Benchmark for CoC4N2H4Cl2 (Cmmm)

Volume
- expt.: 11.60 Å³/atom (180 K, diffraction)
- calculated, r2SCAN+rVV10: 11.26 Å³/atom
- calculated, r2SCAN meta-GGA: 11.8 Å³/atom
- calculated, rVV10: 11.04 Å³/atom